Computed values

AlN in P63mc, #186, ordered alloy formed by replacing 1 out of every 8 Al atoms with Y, wurtzite phase, neutral Al7YN8 cell with P3m1 symmetry, under uniaxial tensile stress in the [0001] direction by RPBE (remark: not checked against measurements; earlier instabilities weren't tested) -> tensile σ_ideal (first true-stress peak) 25.0 GPa, critical engineering strain εc at peak tensile stress 12.5 %, relative change in ideal tensile strength (ITS) compared with the undoped material -29.5 %
the reaction Hf(HBr)(NH2)Br* → Hf(NH2)Br* + HBr* on Hf/N-terminated HfN(100) by harmonic transition-state theory on RPBE//rev-vdW-DF2 (remark: the program warned about an electronic state; freeing the products takes more than this barrier; only an estimate, as no saddle converged; a reactant or product has no intact minimum) -> lg(k_fwd/s⁻¹) at 200 °C 12.2, lg(k_fwd/s⁻¹) at 300 °C 12.3, lg(k_fwd/s⁻¹) at 400 °C 12.4
gas-phase dissociation (CF3)2CHOH⁻ (rearranged) → CF3CHOH + CF3⁻, parent molecule: hexafluoroisopropanol by ωB97M-V//ωB97X-D3(BJ) (remark: not checked against measurements) -> ΔE_diss(0 K) 2.16 eV
diamond cubic Si in Fd-3m, vanadium (V, which isn't a vacancy) on Si's site, charge -1, spin 1, about Td symmetry, nucleus: Si with 4 Si at 2.34 to 2.36 Å, 3.88 Å from the atom with the most spin, mean of 12 alike by DFT-HSE06 (remark: the isotropic part lacks core polarization) -> A_iso(²⁹Si) -9.00 MHz, anisotropic ²⁹Si hyperfine constant b (A∥ = a + 2b) -0.42 MHz
post-reactive complex in the gas-phase reaction of HfF4 with HCl to give HfClF3 and HF, calculated as a singlet by ωB97M-V//ωB97X-D3(BJ) (remark: not checked against measurements) -> relative enthalpy at 298 K (vs. separated reactants) -15.3 kJ/mol
CH3CH(OH)CH2NCH2 adsorbed on Ni-terminated δ-Ni2Si(100) (axes b < a < c) by rev-vdW-DF2 (remark: this method missed its lab check on binding energies) -> harmonic-oscillator adsorption free energy at 10 Pa, 200 °C -0.48 eV, harmonic-oscillator adsorption free energy at 10 Pa, 300 °C -0.20 eV, harmonic-oscillator adsorption free energy at 10 Pa, 400 °C 0.08 eV
low-density a-InGaZnO4 (ρ = 5.53 g/cm³), O atom (bonded to 1 In, 2 Ga and 1 Zn; 2.96 Å from the defect) at interstitial H (charge -1; as a hydroxyl; nearest metals Ga at 2.3 Å, Ga at 2.4 Å, Ga at 3.0 Å, Ga at 3.0 Å and Ga at 3.1 Å) by LAK on r2SCAN geometries (remark: such values missed their lab check; a learned potential made the glass; metals trap two of the electrons, and in HSE06 such forms are almost never as stable as charge +1; includes a lasting rearrangement of the glass) -> C_Q(¹⁷O) 3.05 MHz
gaseous CF3CF2CHF2⁻, doublet, much stretched, anion of: 1,1,1,2,2,3,3-heptafluoropropane by ωB97X-D3(BJ) (remark: the ion is at best metastable) -> lowest Hirshfeld partial charge on any F atom -0.52 e, max. Hirshfeld charge on one F atom -0.10 e, lowest spin population on an individual fluorine atom from Hirshfeld analysis 0.01, most positive spin population of an individual fluorine atom from Hirshfeld analysis 0.24
wurtzite AlN doped with 16.7% In on the cation sites, with the dopants aligned in continuous columns along the c axis, Al40In8N48 periodic cell, no epitaxial constraint, relaxed lattice by DFT (LDA) (remark: not checked against measurements) -> a 3.154 Å, unit-cell dimension along the c axis 5.063 Å
a shorted capacitor of polar (Pca21) Hf0.5Zr0.5O2 (001) between W(110) electrodes, 8 cation planes thick, ordered alloy, bcc W strained to fit the film, abrupt single-domain model, polarization counted from cubic fluorite, with Ta in place of all the outermost cations and 1/2 O added for each outermost cation at its top interface, polarized toward the top interface, planes counted from the interface that the polarization points away from by r2SCAN+rVV10 (remark: not checked against measurements) -> PDOS of cation plane 1 at the Fermi level 0.12 per eV per cation, PDOS of cation plane 2 at the Fermi level 0.0073 per eV per cation, PDOS of cation plane 3 at the Fermi level 0.00041 per eV per cation, PDOS of cation plane 4 at the Fermi level 4.1e-05 per eV per cation, PDOS of cation plane 5 at the Fermi level 8.7e-05 per eV per cation, PDOS of cation plane 6 at the Fermi level 0.00093 per eV per cation
gas-phase fragmentation [RuOBr4]⁺ (rearranged structure) → [RuOBr3]⁺ + Br by ωB97M-V//ωB97X-D3(BJ) (remark: not checked against measurements) -> ΔE_diss(0 K) 1.19 eV
clean (0001) surface of ruthenium, reaction [C6H13S]* + HfCp(NMe2)3 → NMe2* + [C6H13S]Hf(C5H5)(NMe2)2 (HfCp(NMe2)3 = (cyclopentadienyl)tris(dimethylamido)hafnium) at a full inhibitor layer of hexanethiol (bound by HexSH → C6H13S* + ½ H2; 5.7 per nm²), less one molecule per cell,, 1.57 nm² surface unit cell by r2SCAN+rVV10 (remark: not checked against measurements; from a constrained structure, not a true saddle) -> apparent activation energy relative to the separated reactants 5.10 eV, activation energy from the adsorbed state 5.82 eV
AlN (wurtzite), Zn content 25% and Zr content 25% of cation sites, zero pressure, one Al24Zn12Zr12N48 SQS by DFT-r2SCAN -> c-axis longitudinal acoustic velocity with piezoelectric stiffening 7.33 km/s
Si-terminated fluorite CoSi2(111) / CsCl-type IrAl(110) junction, listed from the bottom up, strained by up to 2.3%, each crystal's close-packed rows turned from the last one's by 9° by LAK + Landauer transport (remark: the same calculation in r2SCAN missed its lab check on sharp joins of pure metals; an idealized interface) -> ASR (area-specific resistance) 6.63 fΩ m², average electron reflection probability R from the lower CoSi2 side 86.2 %, mean electron reflection probability, upper IrAl side 61.4 %, areal Landauer conductance 0.1112 ×10¹⁵ S/m²
NiAl in Pm-3m, (401) surface, unreconstructed, vicinal to Al-ended (100), lowest-energy edge termination in PBEsol at midway chemical potentials, whose least coordinated atom is Al with 8 neighbours, with 0.5 fewer Al atoms per period than the crystal and its terraces would have by LDA on rescaled PBEsol geometries (remark: not checked against measurements) -> electron work function 4.32 eV [experimental value: NiAl (Pm-3m): work function 4.8 eV (single crystal, (110) face)]
H-transfer step from adsorbed SiHCl2 to the Mo(110) surface, SiHCl2* → SiCl2* + H* by rev-vdW-DF2 (remark: not checked against measurements) -> ΔE_rxn (species adsorbed separately) -0.23 eV